Simulation summary

We ran DFT (r2SCAN) on copper zirconium phosphide (Cu₂ZrP₂) (#164) (on the lattice of Cu2ZrAs2) and found that its N(E) within ~0.2 eV of E_F is 0.128 states/eV per atom.
We ran DFT-PBEsol on TiRu2Sn (Fm-3m) (on the lattice of ZrRu2Sn) and found that its N(E) within ~0.2 eV of E_F is 0.204 states/eV per atom and its average electron speed at the Fermi level is 1.874 10⁵ m/s.
When Nb₃Cu intermetallic (#65) is calculated with DFT-PBEsol, the N(E) within ~0.2 eV of E_F is 0.782 states/eV per atom, the average electron speed at the Fermi level is 4.346 10⁵ m/s, the modulus of rigidity (Hill average) is 48.27 GPa, the modulus of elasticity (Hill average) is 132.7 GPa, the ν_VRH is 0.374 and the v_L (polycrystal) is 5.208 km s⁻¹.
When CSc₃Si (#221) is calculated with DFT (r2SCAN), the N(E) within ~0.2 eV of E_F is 0.445 states/eV per atom.
When Sc2HfPd (P4/mmm) (on the lattice of Sc2HfCu) is calculated with DFT (LDA), the N(E) within ~0.2 eV of E_F is 1.259 states/eV per atom and the average electron speed at the Fermi level is 2.576 10⁵ m/s.
When Ba₂GaAl intermetallic (#160) is calculated with hybrid DFT (HSE06), the N(E) within ~0.2 eV of E_F is 0.371 states/eV per atom and the average electron speed at the Fermi level is 3.423 10⁵ m/s.
When B1 hafnium(III) nitride (+0.8% uniaxial strain along [111]) is calculated with vdW-DF3-opt1, the N(E) within ~0.2 eV of E_F is 0.302 states/eV per atom, the average electron speed at the Fermi level is 10.88 10⁵ m/s, the E_strained − E_unstrained is 0.506 meV per atom and the uniaxial stress (tension positive) is 2.407 GPa.
When titanium zinc boride (TiZnB) (#164) is calculated with DFT (r2SCAN), the N(E) within ~0.2 eV of E_F is 0.320 states/eV per atom, the direction-averaged Drude plasma frequency is 3.613 eV, the intraband plasma frequency ω_p (E ∥ ab) is 4.073 eV, the ω_p ∥ c is 2.444 eV, the bulk resistivity × MFP, directional mean is 17.18 10⁻¹⁶ Ω m² and the ρ_0λ within the basal plane is 13.46 10⁻¹⁶ Ω m².
When ZrNbMo intermetallic (#107) is calculated with r²SCAN+rVV10, the N(E) within ~0.2 eV of E_F is 1.167 states/eV per atom and the average electron speed at the Fermi level is 3.408 10⁵ m/s.
When B4N2PAs (P3m1) is calculated with DFT (LDA), the N(E) within ~0.2 eV of E_F is 0.085 states/eV per atom.
We ran DFT (LDA) on NbRu₂ intermetallic (#194) and found that its N(E) within ~0.2 eV of E_F is 1.011 states/eV per atom.
When LaOs2Al2B (P4/mmm) is calculated with SCAN, the N(E) within ~0.2 eV of E_F is 0.303 states/eV per atom.
We ran DFT-PBEsol on iron zinc germanide (Fe₆ZnGe) (#123) (-0.8% biaxial strain in the (001) plane) and found that its N(E) within ~0.2 eV of E_F is 0.581 states/eV per atom, its near-E_F spin polarization is -2.25 %, its maximum site-projected spin moment is 2.433 μ_B, its E_strained − E_unstrained is 0.652 meV per atom and its ⟨σ_∥⟩ (tension positive) is -1.096 GPa.
When MoPt₂Se₄Te₂ (#164) is calculated with rVV10, the N(E) within ~0.2 eV of E_F is 0.368 states/eV per atom, the near-E_F spin polarization is 63.30 %, the modulus of rigidity (Hill average) is 26.56 GPa, the modulus of elasticity (Hill average) is 68.58 GPa, the C11 is 125.3 GPa and the C12 is 46.99 GPa.
When Ti3Au (P4/mmm) (+2% biaxial strain in the (001) plane) is calculated with SCAN, the N(E) within ~0.2 eV of E_F is 0.978 states/eV per atom and the average electron speed at the Fermi level is 2.274 10⁵ m/s.
When NiSiGe (F-43m) (on the lattice of NiAlGe) is calculated with optB88-vdW, the N(E) within ~0.2 eV of E_F is 0.359 states/eV per atom, the average electron speed at the Fermi level is 7.770 10⁵ m/s and the maximum site-projected spin moment is 0.000 μ_B.
When α-wolfram is calculated with DFT (r2SCAN), the N(E) within ~0.2 eV of E_F is 0.397 states/eV per atom, the average electron speed at the Fermi level is 8.509 10⁵ m/s, the direction-averaged Drude plasma frequency is 7.516 eV and the bulk resistivity × MFP, directional mean is 8.905 10⁻¹⁶ Ω m². When W (Im-3m) is measured, the plasma energy is 6.2 eV (295 K, Drude fit). When W (Im-3m) is measured, the product of resistivity and mean free path is 10.1 10⁻¹⁶ Ω m² (film, by Fuchs' model, Fuchs-Sondheimer fit of resistivity against thickness).
When Ru₃CuAl₂ intermetallic (#156) is calculated with r²SCAN-L, the N(E) within ~0.2 eV of E_F is 0.913 states/eV per atom.
We ran WC on TaV2Mo3 (Cmmm) and found that its N(E) within ~0.2 eV of E_F is 0.664 states/eV per atom.
We ran r²SCAN+SOC on CGaMo₂ MAX phase (#194) and found that its N(E) within ~0.2 eV of E_F is 0.538 states/eV per atom.
We ran DFT-PBEsol on lithium hafnium indium carbide (LiHf₄InC₂) (#187) and found that its N(E) within ~0.2 eV of E_F is 0.519 states/eV per atom, its modulus of rigidity (Hill average) is 52.69 GPa, its modulus of elasticity (Hill average) is 132.1 GPa, its C11 is 252.2 GPa, its C12 is 60.59 GPa and its C13 is 23.53 GPa.
When HfSnS2Te2 (P-3m1) is calculated with vdW-DF3-opt1, the N(E) within ~0.2 eV of E_F is 0.206 states/eV per atom.
We ran WC on TiTa5Pt2 (P-4m2) and found that its N(E) within ~0.2 eV of E_F is 0.760 states/eV per atom.
We ran DFT (LDA) on ZrPtZnIn (F-43m) and found that its N(E) within ~0.2 eV of E_F is 0.422 states/eV per atom and its average electron speed at the Fermi level is 5.575 10⁵ m/s.
We ran rMS-RPBEl on Mo₂Ru intermetallic (#139) and found that its N(E) within ~0.2 eV of E_F is 1.152 states/eV per atom and its average electron speed at the Fermi level is 4.395 10⁵ m/s.
We ran N12-SX on Y₂Pt₃CuAl₂ intermetallic (#156) and found that its N(E) within ~0.2 eV of E_F is 0.443 states/eV per atom.
We ran HSE03 on AgPt₅ intermetallic (#12) and found that its N(E) within ~0.2 eV of E_F is 0.901 states/eV per atom.
We ran DFT (r2SCAN) on L12 HfPt₃ (#221) (-0.75% biaxial strain in the (001) plane) and found that its N(E) within ~0.2 eV of E_F is 0.056 states/eV per atom, its E_strained − E_unstrained is 2.264 meV per atom and its ⟨σ_∥⟩ (tension positive) is -3.050 GPa.
We ran DFT-PBEsol on Zr3IrRhNiAl3 (P-6) and found that its N(E) within ~0.2 eV of E_F is 0.476 states/eV per atom.
We ran DFT-PBEsol on CrAl₃ intermetallic (#139) (remark: not the ground state) and found that its N(E) within ~0.2 eV of E_F is 0.526 states/eV per atom, its average electron speed at the Fermi level is 2.085 10⁵ m/s, its near-E_F spin polarization is 63.91 % and its maximum site-projected spin moment is 1.116 μ_B.
When tungsten tantalum carbide (W₃Ta₂C₅) (#187) is calculated with DFT (LDA), the N(E) within ~0.2 eV of E_F is 0.423 states/eV per atom.
We ran BEEF-vdW on hafnium tin arsenide (Hf₂SnAs₃) (#115) and found that its N(E) within ~0.2 eV of E_F is 0.339 states/eV per atom.